DFT results

Q: What does optB88-vdW give for PtLiH (P4/mmm)?
A: The out-of-plane (c-axis) ρλ product is 15.87 10⁻¹⁶ Ω m².

Q: What does SevenNet-0 (machine-learned potential) give for In<sub>2</sub>AgAsS<sub>2</sub> (I-4m2) (P = 2 GPa) (remark: without LO-TO splitting)?
A: The highest-frequency Γ mode without LO–TO splitting is 274 cm⁻¹.

Q: What does PBEsol give for PtHf<sub>3</sub>S<sub>7</sub>Te (R3m) (remark: doubtful: the gap is so narrow that the bands may be inverted)?
A: The hole effective mass m<sub>h</sub>* harmonically averaged over directions is 0.486 m0.

Task: estimate the r2SCAN+rVV10 result for ilmenite-type TiCoO<sub>3</sub>.
Answer: cell volume per atom 10 A^3/atom
When it is measured, the volume is 10.27 Å³/atom (diffraction).

Task: estimate the LDA (VWN) result for AlCuCo (P4/nmm).
Answer: net magnetic moment μ 0.4 Bohr magnetons per atom

Q: What does r2SCAN give for In2Te (C2/m) (-3% biaxial strain in the (001) plane) (remark: without LO-TO splitting)?
A: The highest-frequency Γ mode without LO–TO splitting is 131 cm⁻¹.

Q: What does PET-OMAD-S (machine-learned potential) give for Mg<sub>5</sub>SrN<sub>2</sub>Sb<sub>2</sub> (I4/mmm)?
A: The cell volume per atom is 18 A^3/atom.

Task: estimate the LDA result for K<sub>2</sub>H<sub>2</sub>Se (C2/c).
Answer: electron effective mass 0.60 m0

Q: What does PBEsol+SOC give for SnGeSi4 (P3m1) (-1.6% uniaxial strain along [0001])?
A: The computed energy gap is 0.0 eV.

Q: What does r2SCAN give for CdMgRb<sub>2</sub>As<sub>2</sub> (P-4m2)?
A: The cell volume per atom is 29 A^3/atom.

Q: What does LDA give for Y<sub>2</sub>SbO<sub>2</sub> (I4/mmm)?
A: The electronic density of states near the Fermi level (within about 0.2 eV) is 0.129 states/eV per atom.

Q: What does PBEsol give for MnWO4 (P-1) (remark: not the ground state; doubtful: it relaxed to a cell whose proportions differ from the given one's by over 8%; without LO-TO splitting)?
A: The highest-frequency Γ mode without LO–TO splitting is 794 cm⁻¹.
As measured, MnWO4 (P2/c) has a highest zone-centre phonon of 885 cm⁻¹ (Raman and IR spectroscopy).

Task: estimate the HSE06 result for Cd<sub>2</sub>MgS<sub>2</sub>Te (P3m1) (P = 1.5 GPa).
Answer: unit-cell edge length a 4.224 angstrom, c 10.45 angstrom, mass density 4.532 g/cm³, avg. NN distance r<sub>NN</sub> 2.558 angstrom, shortest Te–neighbor distance in the first coordination shell 2.735 angstrom and longest center-to-vertex distance in the Te coordination polyhedron 2.766 angstrom

Task: estimate the SevenNet-l3i5 (machine-learned potential) result for Ta2Mo3C2N3 (P3m1).
Answer: enthalpy of formation -0.4 eV atom⁻¹

Q: What does PET-OMAD-S (machine-learned potential) give for NaKRbSb (P6<sub>3</sub>mc) (remark: without LO-TO splitting)?
A: The highest-frequency Γ mode without LO–TO splitting is 148 cm⁻¹.

Task: estimate the r2SCAN result for Ga<sub>5</sub>PAsSb<sub>3</sub> (R3m) (+1.6% isotropic strain within the (10-10) plane).
Answer: strain energy per atom 4.860 meV per atom and mean in-plane normal stress in the tension-positive convention 1.896 GPa

Task: estimate the PBEsol result for Cd<sub>2</sub>Mg<sub>2</sub>S<sub>3</sub>Se (P3m1).
Answer: cell volume per atom 24 A^3/atom

Q: What does PBEsol give for HfScN (P-6m2)?
A: The electronic density of states near the Fermi level (within about 0.2 eV) is 0.374 states/eV per atom, the isotropic shear modulus μ (Hill approximation) is 81.71 GPa, the VRH Young's modulus is 204.4 GPa, the C<sub>11</sub> is 317.8 GPa, the C<sub>12</sub> is 86.01 GPa and the C<sub>13</sub> is 49.02 GPa.

Q: What does MEAM (force field) give for FeCo5 (P-62m)?
A: The lowest zone-centre optic mode frequency (negative when imaginary) is 151.8 cm⁻¹.

Task: estimate the LDA result for Mg2HfTiAg8 (Immm) (remark: doubtful: it includes the strain energy of another functional's geometry).
Answer: ΔE<sub>mix</sub> vs. Cmmm MgTiAg<sub>4</sub> and Cmmm MgHfAg<sub>4</sub> 1.008 meV per atom

Task: estimate the r2SCAN+SOC result for NdCsO<sub>2</sub> (R-3m) (P = 8 GPa).
Answer: largest local magnetic moment (spin contribution) 2.646 Bohr magnetons and maximum magnitude of the site-projected orbital moment 0.565 Bohr magnetons

Task: estimate the HSE06+BSE result for zincblende MgTe (-2% isotropic strain within the (111) plane).
Answer: n<sub>BSE</sub>(589 nm) 2.731

Task: estimate the RS-DDH result for HfBa<sub>2</sub>O<sub>4</sub> (I4/mmm) (cell parameters taken from Ba<sub>2</sub>GeO<sub>4</sub>).
Answer: computed energy gap 5.4 eV

Task: estimate the r2SCAN+D3(BJ) result for beta1-AlCu<sub>3</sub> (+1.5% strain along the [111] axis, no transverse cell relaxation).
Answer: electronic density of states near the Fermi level (within about 0.2 eV) 0.254 states/eV per atom, mean Fermi velocity ⟨v<sub>F</sub>⟩ 12.22 10⁵ m/s, strain energy per atom 2.586 meV per atom and axial stress under uniaxial loading (tensile positive) 4.665 GPa